First-principles data

compound, symmetry, system, observed, functional, remark, result
C6H6In2F2O4, P-1, at 2 GPa, -, PET-OMat-S+D3(BJ) (machine-learned potential), -, volume 10.1 Å³/atom
hexagonal HfU2, P6/mmm, -, -, HSE06, -, density of states within about 0.2 eV of the Fermi level 0.958 states/eV per atom; mean Fermi velocity 3.495 10⁵ m/s
Zr2RuGe2, P4/mbm, +1% uniaxial strain along [110], -, HSE06, -, volume 17.4 Å³/atom
trigonal MnN2Se2, P-3m1, +3% biaxial strain in the (0001) plane, -, LAK, -, net magnetic moment 0.60 μB/atom
monoclinic RhLi2K2O4, C2/m, -, -, RPA@r2SCAN, doubtful: it includes the strain energy of another functional's geometry, formation energy -1.52 eV/atom
rhombohedral WC2, R-3m, -, -, PET-OMat-S (machine-learned potential), -, formation energy 1.00 eV/atom
trigonal Sn3NbSe7Te, P3m1, -, -, r2SCAN+D3(BJ), -, volume 25.0 Å³/atom
MgLaNi4, F-43m, +3% biaxial strain in the (001) plane, -, r2SCAN, -, "density of states within about 0.2 eV of the Fermi level 0.924 states/eV per atom; energy relative to the unstrained cell 11.33 meV/atom; mean in-plane stress, positive in tension 4.088 GPa"
SrP6, Pm-3m, -, -, PET-OMat-S (machine-learned potential), -, lowest optical phonon at the zone centre (negative if imaginary) -127.8 cm⁻¹
monoclinic W5Ta2Cu, Pm, -, -, HSE06, -, formation energy 0.15 eV/atom
cubic TaSn2ScO6, Fm-3m, -, -, r2SCAN, -, volume 13.4 Å³/atom
orthorhombic C6H11AuCl2S3, P212121, "+2% uniaxial strain along [001], other dimensions held", -, HSE06+D3, -, mean electron effective mass 2.37 m_e
orthorhombic FeSiO3, Pmma, -, "FeSiO3 (Pbca): volume 10.94 Å³/atom (297 K, diffraction)", rev-vdW-DF2, doubtful: it relaxed to a cell whose proportions differ from the given one's by over 8%, volume 12.4 Å³/atom
orthorhombic LiLuBaS2Te, Cmcm, -, -, r2SCAN, -, formation energy -1.97 eV/atom
orthorhombic ordered Hf0.75Zr0.25Ru, Pmmm, -, -, PET-OMAD-S (machine-learned potential), -, volume 16.6 Å³/atom
CrB-type YSi, -, -, -, WC, -, volume 21.1 Å³/atom